First-principles data

HSE run on rhombohedral Ir-Co-Al compound IrCo2Al4(0001) surface (R-3m), 12.9 Å film finished: work function φ = 4.52 eV
DFT-LDA run on hexagonal ordered YTe0.5S0.5(11-20) surface (P63/mmc), 10.0 Å film finished: N(E) within ~0.2 eV of E_F = 0.648 states/eV per atom
r²SCAN run on orthorhombic Ti4SiCN (Cmc21) finished: N(E) within ~0.4 eV of E_F = 0.441 states/eV per atom, enthalpy of mixing ΔH_mix from the Cmcm end members Ti4SiN2 and Ti4SiC2 = -14.91 meV/atom
GGA-PBEsol run on tetragonal Ca-Ta-Ir compound CaTaIr(101) surface (P4/nmm), 7.5 Å film finished: N(E) within ~0.2 eV of E_F = 0.933 states/eV per atom
MS1 run on orthorhombic ordered Cd0.5Zn0.5S0.5Se0.5(110) surface (Pmn21), 14.0 Å film finished: calculated lowest direct bandgap = 1.893 eV [experiment: Cd0.5Zn0.5S0.5Se0.5 (wurtzite, P63mc): band gap = 2.43 eV (film, 300 K, optical transmission)]
GGA-PBEsol run on hcp Rb (P63/mmc), neutral Rb interstitial (Rb_i), 36-atom cell finished: N(E) within ~0.4 eV of E_F = 0.875 states/eV per atom
HISS run on tetragonal barium bismuth oxide Ba4Bi2O(100) surface (I4mm), 5.2 Å film (remark: doubtful: the cells may differ in a second way, such as a distortion that only some of them made, so their differences needn't come from the stated change) finished: calculated energy gap = 1.00 eV
r²SCAN run on tetragonal Pt-Ni-Ag compound Pt4NiAg (P4/mmm) finished: N(E) within ~0.2 eV of E_F = 0.744 states/eV per atom, spin polarization ratio near the Fermi energy = -16.35 %, largest atomic spin magnetic moment = 1.020 μ_B
r2SCAN+rVV10 run on orthorhombic TiSi4C5 (Imm2), neutral C-site vacancy (VC) (next to 2 Si and 2 Ti), 50-atom cell, from the pure elements (remark: doubtful: it includes the strain energy of another functional's geometry) finished: formation enthalpy = 2.20 eV
GGA-PBEsol run on orthorhombic Co5B2P (Fmmm), Co-site Pd (PdCo) (4-fold site), 1 in 20 (remark: doubtful: it relaxed to a cell whose proportions differ from the given one's by over 8%) finished: ΔE_sub = 1.26 eV
HSE run on RuIr4 (I4/m), (100) surface, 9.0 Å film (remark: doubtful: it includes the strain energy of another functional's geometry) finished: surface energy per unit area = 3.78 J m-2
r2SCAN+rVV10 run on orthorhombic zirconium tantalum molybdenum sulfide ZrTa2MoS8 (Pmm2), neutral Mo-on-Ta antisite defect (MoTa) (site 1 of 2), 24-atom cell finished: mean outward NN displacement Δr around the defect = -0.015 Å, max. displacement of host atoms = 0.045 Å
Hartree-Fock run on Zr3PbO8 (I-42m) finished: calculated max. energy gap near E_F = 12.04 eV, calculated energy gap between occupied and unoccupied states = 12.04 eV
DFT-LDA run on rhombohedral platinum sulfide PtS2 (R-3m), isolated sheet, 3 layers finished: calculated lowest direct bandgap = 1.256 eV
GW (G0W0@r2SCAN) run on beta-Al2TiO5 (Cmcm), Ru substituting for Ti, 16.7% Ru finished: calculated max. energy gap near E_F = 2.222 eV, calculated energy gap between occupied and unoccupied states = 2.222 eV
r2SCAN+D3(BJ)-ATM run on tetragonal ordered Si0.5Ge0.1Sn0.4 (I-4m2), Si-site B (BSi) (site 3 of 3), 1 in 15 finished: ΔE_sub = 1.23 eV